According to r2SCAN+U, monoclinic calcium iron iridium oxide (Ca₂FeIrO₆) (C2/m) has a volume of 11.5 Å³/atom.
At the DFT-r2SCAN level, monoclinic Ba₃Ag₃Au intermetallic (C2/m) shows a volume of 33.3 Å³/atom.
At the DFT-r2SCAN level, ZrGaAl6 (Cmmm) shows a volume of 16.9 Å³/atom.
According to DFT-r2SCAN, tetragonal Ni₄Y₂GeSi₃ (P4̄m2) has a volume of 14.9 Å³/atom.
At the r2SCAN+rVV10 level, In3Se (Cmmm) shows a volume of 26.5 Å³/atom.
According to DFT-r2SCAN, YMg4S5 (I4/mmm) has a volume of 18.6 Å³/atom.
At the r2SCAN+rVV10 level, monoclinic NbOICl₂ (C2) shows a volume of 26.0 Å³/atom.
According to DFT-r2SCAN, hexagonal Pd₂Pt₆Cu intermetallic (P6̄m2) has a volume of 15.0 Å³/atom.
At the DFT-r2SCAN level, Ba2Pt4CuAs3 (P-4m2) shows a volume of 20.6 Å³/atom.
According to DFT-r2SCAN, Y2Rh5AlB2 (P4/mbm) has a volume of 14.1 Å³/atom.
According to DFT-r2SCAN, tetragonal ScNi₂Ag intermetallic (P4/mmm) has a volume of 14.1 Å³/atom.
At the r2SCAN+rVV10 level, As2Se2S (P-1) shows a volume of 26.5 Å³/atom.
At the DFT-r2SCAN level, orthorhombic molybdenum manganese phosphide (MoMn₂P) (Cmcm) shows a volume of 12.9 Å³/atom.
In the lab, AlLuB4 (Pbam) shows a volume of 9.80 Å³/atom (diffraction). According to DFT-r2SCAN, α-AlLuB₄ has a volume of 9.8 Å³/atom.
According to r2SCAN+rVV10, tetragonal RhPdBi₄ intermetallic (P4/mmm) has a volume of 25.2 Å³/atom.
At the DFT-r2SCAN level, LaAsO4 (I41/amd) shows a volume of 15.0 Å³/atom.
At the r2SCAN+rVV10 level, tetragonal potassium indium iodide (K₄InI₅) (I4/mmm) shows a volume of 42.6 Å³/atom.
At the r2SCAN+rVV10 level, C14H7F4NO (P-1) shows a volume of 9.7 Å³/atom.
At the DFT-r2SCAN level, hexagonal VTiCP (P6̄m2) shows a volume of 11.7 Å³/atom.
At the DFT-r2SCAN level, orthorhombic copper nickel manganese sulfide (CuNiMnS₄) (Imma) shows a volume of 16.1 Å³/atom.
According to r2SCAN+rVV10, rhombohedral PbKSCl (R3m) has a volume of 28.8 Å³/atom.
At the DFT-r2SCAN level, orthorhombic lanthanum rhodium germanide (La₃Rh₆Ge₅) (Pmmn) shows a volume of 19.0 Å³/atom.
According to DFT-r2SCAN, tetragonal magnesium cobalt antimonide (MgCoSb) (P4/nmm) has a volume of 18.2 Å³/atom.
According to DFT-r2SCAN, orthorhombic Cu₄Te₃S (Pmn2₁) has a volume of 22.7 Å³/atom.